First-principles data

At the r2SCAN+rVV10 shifted to the HSE06 gap level, TlPbPS4 in Pnma shows a long-wavelength refractive index of 2.63, an electronic dielectric constant of 6.92, a n(589 nm) of 2.83, a Δn (long-wavelength limit) of 0.054, a birefringence at 589 nm of 0.047 and an Abbe no. of 9.9.
According to r2SCAN+rVV10 shifted to the HSE06 gap, C20H22N8Pd in P-1 has a long-wavelength refractive index of 1.86, an electronic dielectric constant of 3.45, a n(589 nm) of 1.93, a Δn (long-wavelength limit) of 0.493, a birefringence at 589 nm of 0.586 and an Abbe no. of 15.
At the r2SCAN shifted to the HSE06 gap level, BaCu(SeO3)2 in C2/c shows a long-wavelength refractive index of 1.78, an electronic dielectric constant of 3.17, a n(589 nm) of 1.81, a Δn (long-wavelength limit) of 0.177, a birefringence at 589 nm of 0.198 and an Abbe no. of 37.
According to r2SCAN shifted to the HSE06 gap, KScS2 in P63/mmc has a long-wavelength refractive index of 2.25, an electronic dielectric constant of 5.05, a n(589 nm) of 2.37, a Δn (long-wavelength limit) of 0.136, a birefringence at 589 nm of 0.181 and an Abbe no. of 13.
At the r2SCAN+U shifted to the HSE06 gap level, Cs7Ni4F15 in P21/c shows a long-wavelength refractive index of 1.55, an electronic dielectric constant of 2.39, a n(589 nm) of 1.56, a Δn (long-wavelength limit) of 0.005, a birefringence at 589 nm of 0.005 and an Abbe no. of 75.
At the r2SCAN+rVV10 shifted to the HSE06 gap level, LiIn3Cl6 in Fm-3m shows a long-wavelength refractive index of 2.00, an electronic dielectric constant of 3.98, a n(589 nm) of 2.06, an Abbe no. of 22, a direct absorption onset at α = 1 μm⁻¹ of 4.52 eV and a calculated absorption threshold measured from the band-gap energy of 1.01 eV.
At the r2SCAN shifted to the HSE06 gap level, Li2TeO4 (lithium tellurate) in P4122 shows a long-wavelength refractive index of 1.79, an electronic dielectric constant of 3.21, a n(589 nm) of 1.82, a Δn (long-wavelength limit) of 0.012, a birefringence at 589 nm of 0.012 and an Abbe no. of 40.
According to r2SCAN shifted to the HSE06 gap with spin–orbit coupling, Sr2IF3 in C2/m has a long-wavelength refractive index of 1.72, an electronic dielectric constant of 2.96, a n(589 nm) of 1.75, a Δn (long-wavelength limit) of 0.046, a birefringence at 589 nm of 0.053 and an Abbe no. of 33.
According to r2SCAN shifted to the HSE06 gap, NdDyS3 in Pnma has a long-wavelength refractive index of 2.63, an electronic dielectric constant of 6.94, a n(589 nm) of 2.85, a Δn (long-wavelength limit) of 0.042, a birefringence at 589 nm of 0.037 and a direct absorption onset at α = 1 μm⁻¹ of 2.02 eV.
According to r2SCAN+rVV10 shifted to the HSE06 gap, C7H14ClN10O6Sm in P-1 has a long-wavelength refractive index of 1.70, an electronic dielectric constant of 2.87, a n(589 nm) of 1.72, a Δn (long-wavelength limit) of 0.202, a birefringence at 589 nm of 0.217 and an Abbe no. of 43.
According to r2SCAN+rVV10 shifted to the HSE06 gap, C10H12N4O2SZn in P-1 has a long-wavelength refractive index of 1.91, an electronic dielectric constant of 3.64, a n(589 nm) of 2.04, a Δn (long-wavelength limit) of 0.597, a birefringence at 589 nm of 0.838 and a direct absorption onset at α = 1 μm⁻¹ of 2.95 eV.
At the r2SCAN+rVV10 shifted to the HSE06 gap level, Ga2Te5 (digallium pentatelluride) in C2/m shows a long-wavelength refractive index of 3.58, an electronic dielectric constant of 12.8, a n(589 nm) of 5.05, a Δn (long-wavelength limit) of 0.914, a birefringence at 589 nm of 3.023 and a direct absorption onset at α = 1 μm⁻¹ of 1.25 eV.
According to r2SCAN shifted to the HSE06 gap, Y2Si9B36C in Cm has a long-wavelength refractive index of 3.03, an electronic dielectric constant of 9.17, a n(589 nm) of 3.35, a Δn (long-wavelength limit) of 0.087, a birefringence at 589 nm of 0.110 and a direct absorption onset at α = 1 μm⁻¹ of 2.19 eV.
According to r2SCAN+rVV10 shifted to the HSE06 gap, C14H16Cl2N2O6 in P-1 has a long-wavelength refractive index of 1.78, an electronic dielectric constant of 3.16, a n(589 nm) of 1.86, a Δn (long-wavelength limit) of 0.492, a birefringence at 589 nm of 0.648 and a direct absorption onset at α = 1 μm⁻¹ of 2.51 eV.
At the r2SCAN shifted to the HSE06 gap level, NaAlF4 (sodium tetrafluoroaluminate) in Cmcm shows a long-wavelength refractive index of 1.34, an electronic dielectric constant of 1.79, a n(589 nm) of 1.34, a Δn (long-wavelength limit) of 0.003, a birefringence at 589 nm of 0.003 and an Abbe no. of 140.
According to r2SCAN+rVV10 shifted to the HSE06 gap, CsSr2Br5 in Immm has a long-wavelength refractive index of 1.76, an electronic dielectric constant of 3.10, a n(589 nm) of 1.79, a Δn (long-wavelength limit) of 0.019, a birefringence at 589 nm of 0.021 and an Abbe no. of 36.
At the r2SCAN+rVV10 shifted to the HSE06 gap level, MgPuCl6 in C2/m shows a long-wavelength refractive index of 1.86, an electronic dielectric constant of 3.45, a n(589 nm) of 1.92, a Δn (long-wavelength limit) of 0.102, a birefringence at 589 nm of 0.143 and a direct absorption onset at α = 1 μm⁻¹ of 2.71 eV.
At the r2SCAN+rVV10 shifted to the HSE06 gap level, CsMg4P3 in P4/mmm shows a long-wavelength refractive index of 2.49, an electronic dielectric constant of 6.22, a n(589 nm) of 2.72, a Δn (long-wavelength limit) of 0.032, a birefringence at 589 nm of 0.036 and a direct absorption onset at α = 1 μm⁻¹ of 2.66 eV.
According to r2SCAN shifted to the HSE06 gap, SrSeO3 in P21/m has a long-wavelength refractive index of 1.83, an electronic dielectric constant of 3.36, a n(589 nm) of 1.86, a Δn (long-wavelength limit) of 0.146, a birefringence at 589 nm of 0.157 and an Abbe no. of 39.
According to r2SCAN+rVV10 shifted to the HSE06 gap, NbHPo2 in R3m has a long-wavelength refractive index of 3.89, an electronic dielectric constant of 15.1, a n(589 nm) of 4.89, a Δn (long-wavelength limit) of 0.350, a birefringence at 589 nm of 0.568 and a direct absorption onset at α = 1 μm⁻¹ of 1.65 eV.
According to r2SCAN shifted to the HSE06 gap, BaPtO3 (barium platinate) in P63mc has a long-wavelength refractive index of 2.17, an electronic dielectric constant of 4.73, a n(589 nm) of 2.24, a Δn (long-wavelength limit) of 0.272, a birefringence at 589 nm of 0.300 and an Abbe no. of 24.
At the r2SCAN shifted to the HSE06 gap level, NaInSi2O6 in C2/c shows a long-wavelength refractive index of 1.66, an electronic dielectric constant of 2.74, a n(589 nm) of 1.67, a Δn (long-wavelength limit) of 0.005, a birefringence at 589 nm of 0.005 and an Abbe no. of 66. In experiments on NaInSi2O6 (C2/c), the refractive index is 1.693 (at 589 nm, petrographic microscope).
At the r2SCAN+rVV10 shifted to the HSE06 gap level, Y2Ag2USe6 in P-1 shows a long-wavelength refractive index of 2.51, an electronic dielectric constant of 6.32, a n(589 nm) of 2.70, a Δn (long-wavelength limit) of 0.135, a birefringence at 589 nm of 0.174 and a direct absorption onset at α = 1 μm⁻¹ of 2.37 eV.
According to r2SCAN+rVV10 shifted to the HSE06 gap, C8H11N5 in P-1 has a long-wavelength refractive index of 1.74, an electronic dielectric constant of 3.03, a n(589 nm) of 1.77, a Δn (long-wavelength limit) of 0.405, a birefringence at 589 nm of 0.442 and an Abbe no. of 31.